{"formula": "Re₃Cl₈F", "sg": "Cm", "case": "dopants on mutually distant sites", "xc": "r2SCAN+rVV10", "remark": "doubtful: the reference from which the result counts may be unsound", "pairwise interaction energy ΔE_int (positive = repulsive) [eV]": -0.379}
{"formula": "Zr2TiN", "sg": "Immm", "case": "(100) surface, 9.9 Å film", "xc": "LDA", "work function Φ [eV]": 3.14}
{"formula": "WPt5", "sg": "Cmmm", "xc": "MS0", "DOS near EF (about ±0.4 eV) [states/eV per atom]": 0.877}
{"formula": "Cd2Hg3Zn2Te7", "sg": "Cm", "case": "neutral Zn vacancy (site 1 of 2), 42-atom cell, from the pure elements", "xc": "PBEsol", "ΔEf [eV]": 2.01}
{"formula": "MgCdI₄", "sg": "R3̄m", "case": "In at the Cd position, substituted fraction x = 1/4", "xc": "rVV10", "remark": "doubtful: the moment doesn't fit the electron count, so bands are partly filled on this k-mesh", "total magnetic moment per cell [Bohr magnetons]": 0.555, "largest local spin magnetic moment μ_spin [Bohr magnetons]": 0.171}
{"formula": "CdAt2", "sg": "C2/m", "xc": "rVV10", "bulk modulus B [GPa]": 20}
{"formula": "VSnS₄", "sg": "P2/c", "case": "ultrathin sheet, 2 layers thick", "xc": "HISS", "remark": "doubtful: this k-mesh is coarse for a metal", "E_vac − E_CBM [eV]": 5.92}
{"formula": "CaCuIn", "sg": "P31m", "case": "neutral Cu antisite on the In site, 27 atoms/cell", "xc": "r2SCAN-L", "DOS near EF (about ±0.4 eV) [states/eV per atom]": 0.554}
{"formula": "TbRh₂B₂C", "sg": "I4/mmm", "xc": "PET-OMat-S (machine-learned potential)", "cell volume per atom [Å³ per atom]": 12.4}
{"formula": "CaY₂Se₄", "sg": "P2/m", "case": "Bi at the Se position (4-fold site), substituted fraction x = 1/16", "xc": "r2SCAN+D3(BJ)-ATM", "total magnetic moment per cell [Bohr magnetons]": 1, "largest local spin magnetic moment μ_spin [Bohr magnetons]": 0.413}
{"formula": "Cs4RbCuSb2", "sg": "R-3m", "case": "(11-20) surface, 12.7 Å film", "xc": "HSE12", "E_vac − E_CBM [eV]": 1.43}
{"formula": "Hf₂Nb₃TiC₆", "sg": "C2/m", "case": "(100) face, 4.8 Å thick", "xc": "r2SCAN+SOC", "work function Φ [eV]": 3.58}
{"formula": "Al₄HfZr₂C₆", "sg": "R3m", "case": "neutral Hf vacancy defect, 52-atom supercell, referenced to the pure elements", "xc": "MACE-MPA-0 (machine-learned potential)", "ΔEf [eV]": 7.02}
{"formula": "Ti₆PdAu", "sg": "Pm3̄", "case": "neutral Pd vacancy defect, 32 atoms/cell", "xc": "AM05", "DOS near EF (about ±0.4 eV) [states/eV per atom]": 1.282}
{"formula": "Ni₂AuGa", "sg": "P4/mmm", "case": "Pb at the Ga position, substituted fraction x = 1/8", "xc": "BEEF-vdW", "remark": "doubtful: it includes the strain energy of another functional's geometry", "substitution energy E_sub [eV]": 1.52}
{"formula": "ZrV₂Ga₄", "sg": "I4/mmm", "xc": "PBEsol+DMFT", "maximum long-time d-shell magnetic moment in the paramagnetic phase [Bohr magnetons]": 0.231, "largest unscreened (instantaneous) d-shell local moment [Bohr magnetons]": 1.906}
{"formula": "Nb₂RuTe₄", "case": "(110) thin film, slab thickness of about 11 Å, indexed in the ordered cell, Te atoms nearest the surface replaced with S", "xc": "HSE06", "DOS near EF (about ±0.2 eV) [states/eV per atom]": 0.363}
{"formula": "dichromium boride (Cr₂B)", "case": "(010) thin film, t ≈ 7 Å, outermost Cr atoms replaced with Mn", "xc": "PBEsol", "remark": "doubtful", "work function Φ [eV]": 4.19}
{"formula": "Zr₄NiGe", "sg": "I422", "xc": "HSE06", "DOS near EF (about ±0.2 eV) [states/eV per atom]": 0.836}
{"formula": "SrLa2Ag", "sg": "P4mm", "case": "(110) surface, 10.6 Å film", "xc": "r²SCAN", "mean nearest-neighbour distance [Å]": 3.246, "film thickness measured between the outermost atomic centers [Å]": 8.537, "separation of the closest pair of atoms [Å]": 3.089}
{"formula": "LaAg2Al2", "sg": "Cmme", "case": "Li substituting for Ag (4-fold site), 1 in 12", "xc": "r2SCAN+SOC", "remark": "doubtful: it includes the strain energy of another functional's geometry", "substitution energy E_sub [eV]": 0.43}
{"formula": "CaZn2AlSi", "sg": "Imm2", "xc": "r²SCAN", "cell volume per atom [Å³ per atom]": 18.2}
{"formula": "CsClF6", "sg": "R-3m", "case": "(11-20) surface, 8.6 Å film", "xc": "SG4", "E_vac − E_CBM [eV]": 4.77}
{"formula": "IrB₃", "sg": "P6̄m2", "case": "neutral B vacancy defect (6-fold site), 72-atom cell, Ir-rich growth conditions", "xc": "PBEsol", "remark": "doubtful", "ΔEf [eV]": 0.38}
{"formula": "Rb₂SiH₅F", "sg": "I4mm", "case": "neutral Rb vacancy defect, 36 atoms/cell", "xc": "DD-PBE0", "remark": "doubtful", "total magnetic moment per cell [Bohr magnetons]": 0.500, "largest local spin magnetic moment μ_spin [Bohr magnetons]": 0.054}
{"formula": "Y₂Pt₄GeSi₃", "sg": "P4̄m2", "case": "neutral Y antisite on the Pt site (site 1 of 3), 30-atom supercell, referenced to the pure elements", "xc": "LAK", "remark": "doubtful: it includes the strain energy of another functional's geometry", "ΔEf [eV]": 2.19}
{"formula": "NiSi2", "sg": "Fm-3m", "case": "Sc substituting for Ni, 1 in 8", "xc": "rMS-RPBEl", "substitution energy E_sub [eV]": 2.62}
{"formula": "BaBi₂O₆", "sg": "P3̄1m", "xc": "r²SCAN", "average electron effective mass [m_e]": 0.46}
{"formula": "Ba2In2O5", "sg": "P4/mmm", "case": "Hg substituting for In, 1 in 8", "xc": "HSE06", "remark": "doubtful", "theoretical largest spacing between adjacent energy levels near the Fermi level [eV]": 0.709, "measured": "Ba2In2O5 (Ima2): optical gap = 2.94 eV (at an unstated temperature, by diffuse reflectance spectroscopy, on a polycrystal)"}
{"formula": "ScPdNiGa", "sg": "F4̄3m", "xc": "r2SCAN-L", "remark": "doubtful: it includes the strain energy of another functional's geometry", "formation energy [eV/atom]": -0.65}
{"formula": "GaAl3N3P", "sg": "Cm", "case": "neutral Ga vacancy (next to 4 N), 32-atom cell, from the pure elements", "xc": "HSE06", "remark": "doubtful: it includes the strain energy of another functional's geometry", "ΔEf [eV]": 6.15}
{"formula": "Ca5MnP4", "sg": "Cm", "xc": "PBEsol", "remark": "not the ground state; without LO-TO splitting", "highest optical phonon frequency at Γ [1/cm]": 294}